With SevenNet-0 (machine-learned potential), we obtain for NiIrCo [P3m1] a volume of 12.4 Å³ per atom.
With PET-OMat-S+D3(BJ) (machine-learned potential), we obtain for ordered WS1.5Se0.5 [Pmn21] a volume of 18.2 Å³ per atom.
With MACE-MPA-0 (machine-learned potential), we obtain for ordered W0.5Mo0.5O3 [P4/mmm] (at 8 GPa) a volume of 13.8 Å³ per atom.
Calculations on ordered Hg0.5Zn0.5S [R3m] with PET-OMAD-S (machine-learned potential) yield a volume of 22.1 Å³ per atom.
With PBE+SOC, we obtain for GaSb a volume of 30.0 Å³ per atom.
Calculations on NaAs [P4/mmm] with PBEsol yield a volume of 19.8 Å³ per atom.
Calculations on AuSn [R-3m] with r2SCAN yield a volume of 22.8 Å³ per atom. Measurements on AuSn (P63/mmc) find a volume of 22.35 Å³/atom (diffraction).
With r2SCAN, we obtain for Sr2PbNbO6 [Fm-3m] a volume of 15.1 Å³ per atom.
With SCAN, we obtain for GaBP2 [P3m1] (+2% uniaxial strain along [0001]) a volume of 16.1 Å³ per atom.
With CHGNet 0.3.0 (machine-learned potential), we obtain for PdNi [P-6m2] (+1.5% biaxial strain in the (10-10) plane) a volume of 13.5 Å³ per atom.
Calculations on YScO3 [P63/mmc] with MACE-MPA-0 (machine-learned potential) yield a volume of 13.9 Å³ per atom.
Calculations on Nb2W2Mo [I4/mmm] (+1.5% biaxial strain in the (001) plane) with PBE yield a volume of 17.1 Å³ per atom.
With GFN1-xTB (tight binding), we obtain for ε-CoSi (-2% uniaxial strain along [001]) a volume of 11.4 Å³ per atom.
Calculations on K2ZrWO6 [P4/mmm] (-1.6% biaxial strain in the (100) plane) with PBEsol yield a volume of 12.8 Å³ per atom.
Calculations on MoFeIn [I4mm] with PET-OMat-S (machine-learned potential) yield a volume of 16.0 Å³ per atom.
Calculations on ordered HgS0.6Se0.4 [R3m] with MACE-MPA-0+D3(BJ) (machine-learned potential) yield a volume of 27.5 Å³ per atom.